First-principles data

crystal; space group; case; functional; atomic volume [Å³ per atom]; measured
C22Cl14; C2/m, monoclinic; -; rVV10; 17.5; -
Hf5Cd4Al; P4/mmm, tetragonal; -; r2SCAN+SOC; 20.3; -
ordered Mg0.5Hg0.5Te; Pmn2_1, orthorhombic; +0.75% [010] uniaxial strain; r2SCAN; 34.7; -
Pb2Ge3; R3m, rhombohedral; -; r2SCAN; 30.0; -
γ-tungsten trioxide; -; -; MACE-MPA-0 (machine-learned potential); 14.4; volume 13.24 Å³/atom (diffraction)
C6H5NO3; P2_1/m, monoclinic; under 2 GPa pressure; HSE06+D3; 8.9; C6H5NO3 (P21/m) at ambient pressure: volume 9.91 Å³/atom (125 K, diffraction)
C14H14N4O6; P-1, triclinic; -; r2SCAN+D3(BJ); 8.7; volume 9.09 Å³/atom (100 K, diffraction)
Ag2Cu5; I4/mmm, tetragonal; initial space group: Immm; PBEsol; 12.9; -
Ag2InSeS2; Cc; +2% biaxial strain in the (001) plane; PBEsol; 24.6; -
SrNiGe3; I4mm; -; PBEsol; 18.6; -
ZnB2SiO6; R-3, rhombohedral; -; PBEsol; 8.2; -
Sn3Zn3Se5Te; P4mm, tetragonal; -; PET-OMAD-S (machine-learned potential); 23.3; -
β-tungsten; -; -; GFN1-xTB (tight binding); 17.7; volume 16.42 Å³/atom (diffraction)
Sc6S2OSe6; Imm2, orthorhombic; -; r2SCAN; 31.1; -
Nb10V; C2/m; -; PBEsol; 17.1; -
MgZnSiAl2; I4mm; +1% uniaxial strain along [110]; SevenNet-0 (machine-learned potential); 18.0; -
Ho2CN2O2; P-3m1, trigonal; under 20 GPa pressure; r2SCAN; 12.3; -
cubic antiperovskite Ba3SnO; -; -; PBEsol; 31.8; volume 32.34 Å³/atom (diffraction)
Sc2TiZnN; P4/mmm, tetragonal; -1.5% [001] uniaxial strain; r2SCAN; 15.7; -
MoRuIrO6; P-3m1; at 4 GPa; r2SCAN; 9.6; -
LiSnNO; Pmmn, orthorhombic; -; r2SCAN; 10.6; -
BaSrCaFeO6; P4/nmm, tetragonal; -; PBEsol; 13.2; -
LuB12; Fm-3m; -; SevenNet-0 (machine-learned potential); 8.0; -
Sr4CdS5; I4/m, tetragonal; -; r2SCAN; 26.2; -
C6H12Se2; P-1, triclinic; under 2 GPa pressure; HSE06+D3; 9.2; -
VRh; P4/mmm; -; PET-OMat-S (machine-learned potential); 13.7; volume 13.58 Å³/atom (diffraction)
Ag2B2SSe3; C2; C2 order with 50% unlike pairs; HSE06; 18.2; -
Be2Zn3Se3Te2; Cm, monoclinic; -; r2SCAN; 22.6; -
MgGeS2; P4/mmm, tetragonal; -; PET-MAD-S 1.6 (machine-learned potential); 19.0; -
Ag3InP2O8; C2/m, monoclinic; ε_biax = +3% in the (001) plane; HSE06; 13.0; -
MgZrF6 (magnesium hexafluorozirconate); P4/mmm, tetragonal; ε_biax = +2.4% in the (001) plane; PBE0; 17.5; -
C4H10N2O4; P2_12_12_1, orthorhombic; ε_biax = -0.5% in the (001) plane; MACE-MPA-0+D3(BJ) (machine-learned potential); 8.2; unstrained C4H10N2O4 (P212121): volume 8.11 Å³/atom (diffraction)